Calculated properties

- calcium chromium vanadium oxide CaCr3V4O12 (P-1): PBE+U lattice constant a 6.463 Å, lattice constant b 6.509 Å, lattice constant c 6.520 Å
- molybdenum diselenide (MoSe2), isolated sheet, +1.2% in-plane uniaxial strain perpendicular to the shortest lattice vector: PBE mean distance to the nearest neighbour 2.543 Å, height between the outermost atoms 3.328 Å, shortest distance from Se to its first shell of neighbours 2.543 Å, longest distance from Se to its first shell of neighbours 2.553 Å, transverse strain in the plane -0.256 %
- TaNbMoSi6 (P2221), P2221 order with 0% unlike pairs: PBEsol energy of formation -0.60 eV/atom
- Sb2POF (P4/nmm): LDA energy of formation -1.07 eV/atom
- Fe5Co3Pt2 (P4/mmm): MACE-MPA-0 (machine-learned potential) volume 12.7 Å³/atom
- InGaAl2P4 (Pm): r2SCAN mean distance from the P site to its 4 nearest neighbours 2.414 Å
- Fe-Pt-Cu compound Fe6PtCu (P4/mmm): PBEsol density 10.50 g/cm³, mean distance to the nearest neighbour 2.509 Å, lattice constant a 3.621 Å, lattice constant c 7.158 Å, mean distance from the Cu site to its 12 nearest neighbours 2.515 Å
- BiSbSe2Te (R3m): SevenNet-l3i5+D3(BJ) (machine-learned potential) bulk modulus 33 GPa; vs measured: BiSbSe2Te (alloy, R-3m): bulk modulus 46.5 GPa (high-pressure X-ray diffraction)
- potassium silver lithium sulfide KAg3Li4S4 (P-43m): PBE volume 19.8 Å³/atom
- indium aluminum antimonide InAlSb2 (P-4m2), +2.4% strain along [001], no Poisson relaxation: PBE (remark: without LO-TO splitting) top optical phonon 294 cm-1
- gallium(II) sulfide (GaS), isolated sheet, both in-plane lattice constants changed by +1.5%: PBE energy relative to the unstrained cell 3.430 meV/atom, mean in-plane stress, positive in tension 1.417 N/m
- AuHg3 (Pm-3m): PET-OMat-S (machine-learned potential) (remark: doubtful: the cell is unstable against strain in DFT) elastic constant C11 59.92 GPa, elastic constant C12 50.86 GPa, elastic constant C44 -8.15 GPa
- alpha-NaFeO2-type SrHfN2: PBEsol volume 14.0 Å³/atom
- aluminum indium gallium oxide AlInGa2O6 (R3): LDA mean electron mass 0.25 m_e
- BiNiO3 (R3c), no spin: PBE lattice constant a 5.499 Å, density 8.966 g/cm³, mean distance to the nearest neighbour 2.044 Å
- Ru-Pt compound RuPt (P4/mmm), +1.6% equibiaxial strain in (001): PBEsol (remark: without LO-TO splitting) top optical phonon 205 cm-1
- PbHgSeTe (R3m), at a pressure of 0.5 GPa: PBEsol volume 27.4 Å³/atom
- SbPbBiO6 (P312): PBE hole mass (harmonic mean over directions) 0.698 m_e, shear modulus (Hill average) 35.62 GPa, Young's modulus (Hill average) 92.68 GPa, elastic constant C11 170.0 GPa, elastic constant C12 86.58 GPa
- Ga2TeSe, isolated sheet: HSE06 calculated band gap 1.99 eV
- scandium indium aluminum nitride Sc3InAl2N6 (Cm), -1.5% equibiaxial strain in (001): PBEsol volume 10.2 Å³/atom
- Rh2P (Fm-3m): PBE+SOC density of states within about 0.2 eV of the Fermi level 0.330 states/eV per atom, mean Fermi velocity 8.232 10⁵ m/s
- C11b tungsten disilicide: PET-OMAD-S (machine-learned potential) energy of formation -0.44 eV/atom; vs measured: formation enthalpy -91.8 kJ/mol
- calcium zinc oxide Ca4ZnO5 (I4/mmm): rigid-ion Morse (force field) volume 12.9 Å³/atom
- Ni4GeSi3 (Pm), +1.5% equibiaxial strain in (001): PBE calculated band gap 0.00 eV